Computed values

| crystal | space group | case | method | result | experimental value |
|---|---|---|---|---|---|
| LaHCl₂ | P6₃/mmc, hexagonal | neutral V_La, relative to the pure elements, supercell of 32 atoms | optB88-vdW | E_form 8.73 eV | - |
| baddeleyite-type TaNO | - | Se_Ta, substitution level 1/8 | r²SCAN+rVV10 | total spin magnetic moment of the cell 1 μ_B; maximum atom-resolved spin moment 0.502 μ_B | - |
| FeNi₃ | R-3m, rhombohedral | (11-20) surface, 4.9 Å thin film | HSE12s | net spin moment 1.55 μB per atom | - |
| Cd2Hg2Se3Te | P3m1 | As substituting for Se (next to 1 Cd and 3 Hg), 1 in 12 | GGA-PBEsol | substitution energy 1.28 eV | - |
| In₄ZnCa₅ | P4/mmm, tetragonal | (110) surface, 10.7 Å thin film | BEEF-vdW | calculated bandgap energy 0.00 eV | - |
| A15 RhCr₃ | - | - | SevenNet-l3i5 (machine-learned potential) | cell volume per atom 12.5 Å3/atom | - |
| PdMg₂O₄ | Imma, orthorhombic | Ca_Mg (6-fold site), substitution level 1/16 | AM05 | calculated widest gap in the density of states around EF 0.536 eV; calculated ε(lowest unoccupied) − ε(highest occupied) 0.536 eV | - |
| NbSiBi | P4/nmm, tetragonal | - | r²SCAN | DOS near EF (about ±0.4 eV) 0.287 states/eV per atom | - |
| MgLaPdSi2 | I-4m2 | (100) surface, 6.3 Å film | r²SCAN | DOS near EF (about ±0.2 eV) 0.637 states/eV per atom | - |
| GeBi₂Te₄ | Cm, monoclinic | - | rev-vdW-DF2 | calculated bandgap energy 0.33 eV | GeBi2Te4 (trigonal, R-3m): band gap 0.19 eV |
| AlH₃ | Cmcm, orthorhombic | - | TASK | calculated widest gap in the density of states around EF 5.141 eV; calculated ε(lowest unoccupied) − ε(highest occupied) 5.141 eV | AlH3 (R-3c): optical gap 3.72 eV (powder, UV-vis diffuse reflectance absorption edge) |
| HfAuAg | P4/nmm | - | GGA-PBEsol | DOS near EF (about ±0.4 eV) 0.400 states/eV per atom | - |
| Al₆ZnAg₃ | P-3m1, trigonal | (10-10) surface, 5.1 Å thin film | r²SCAN | surface formation energy 0.75 J m-2 | - |
| ZnRhCoB | P2₁, monoclinic | - | PET-OMat-S (machine-learned potential) | cell volume per atom 11.3 Å3/atom | - |
| NiCo₄RhIr₂ | P4/mmm, tetragonal | neutral V_Ir (next to 8 Co and 4 Ni), relative to the pure elements, supercell of 32 atoms | PET-OMat-S (machine-learned potential) | E_form 1.80 eV | - |
| Cu₅Rh | R32, rhombohedral | neutral V_Cu (next to 9 Cu and 3 Rh), supercell of 24 atoms | r²SCAN | mean outward NN displacement Δr around the defect -0.024 Å; largest atomic shift in the host crystal 0.057 Å | - |